Simulation summary

With r2SCAN meta-GGA, we obtain for barium metavanadate (space group P21/c) a formation energy of -2.85 eV/atom. In experiments on BaV2O6 (C222), the formation enthalpy is -2280 kJ/mol (298 K, thermochemical tables).
Calculations on VPt2SSe5 (space group Cm) with r2SCAN+D3(BJ) yield a formation energy of -0.56 eV/atom.
Calculations on YZnAl (space group P-62m) with mBEEF (remark: doubtful: it includes the strain energy of another functional's geometry) yield a formation energy of -0.50 eV/atom.
Calculations on MgSc3In2 (space group P-3m1) with DFT-LDA (remark: doubtful: it includes the strain energy of another functional's geometry) yield a formation energy of -0.41 eV/atom.
With MS0, we obtain for thallium manganese tin bromide (Tl2MnSnBr6) (space group R-3) a formation energy of -0.92 eV/atom.
Calculations on the Hf-Zr-Ti-Sn compound Hf2ZrTi3Sn3 (space group Amm2) with MS-B86bl yield a formation energy of -0.45 eV/atom.
With vdW-DF2, we obtain for the Hf-Cu-Zn compound HfCu4Zn4 (space group I4/mmm) (remark: doubtful: it includes the strain energy of another functional's geometry) a formation energy of 0.04 eV/atom.
With r2SCAN+SOC, we obtain for Ti2Mo3Si4 (space group P21/c) (remark: doubtful: it includes the strain energy of another functional's geometry) a formation energy of -0.58 eV/atom.
Calculations on Mg8La (space group I4/mmm) with r2SCAN+SOC (remark: doubtful: it includes the strain energy of another functional's geometry) yield a formation energy of -0.03 eV/atom.
With r2SCAN meta-GGA, we obtain for the Hf-Ta-Ag compound Hf5TaAg2 (space group P-4m2) a formation energy of 0.10 eV/atom.
With r2SCAN meta-GGA, we obtain for the Ru-Co-Ni-Zn compound Ru2Co11NiZn2 (space group I4/mmm) (remark: doubtful: it includes the strain energy of another functional's geometry) a formation energy of 0.11 eV/atom.
With DFT (PBEsol), we obtain for the Y-Ni-Zn compound YNiZn3 (space group P21/m) a formation energy of -0.32 eV/atom.